[DFT (PBEsol)] tetragonal Ce3 Hf1 O8 [P4/mmm, #123]: calculated lowest direct band-gap energy E_dir = 1.950 eV
[HSE06@PBE] chalcopyrite magnesium silicon phosphide, uniaxially strained by -0.8% along [001]: calculated lowest direct band-gap energy E_dir = 1.886 eV; vs experimental value: unstrained MgSiP2 (chalcopyrite, I-42d): band gap = 2.34 eV (UV-vis-NIR transmittance)
[DFT (PBEsol)] HgCd4Te5 [I-4]: calculated lowest direct band-gap energy E_dir = 0.391 eV; vs experimental value: HgCd4Te5 (alloy, F-43m): band gap = 1.05 eV (300 K, optical transmission)
[HSE06@PBE] trigonal Cs1 F6 Rb1 Zr1 [P-3m1, #164], uniaxially strained by +0.75% along [1-100]: calculated lowest direct band-gap energy E_dir = 9.535 eV
[PBE+D3(BJ)] monoclinic Pt1 S2 Se2 Ti1 [P2/m, #10], in the unit cell of HfPtS2Se2 (remark: doubtful: the gap is so narrow that the bands may be crossed or inverted): calculated lowest direct band-gap energy E_dir = 0.333 eV
[HSE06 hybrid DFT] rhombohedral strontium hafnate [R3m, #160]: calculated lowest direct band-gap energy E_dir = 5.866 eV; vs experimental value: SrHfO3 (Pnma): band gap = 6.1 eV (film, spectroscopic ellipsometry)
[HSE06@PBE] tetragonal Br2 Cd1 O2 Zr1 [P4mm, #99]: calculated lowest direct band-gap energy E_dir = 2.980 eV
[DFT-LDA] monoclinic Hf1 I8 Ti1 [P2, #3], uniaxially strained by +0.5% along [010]: calculated lowest direct band-gap energy E_dir = 1.036 eV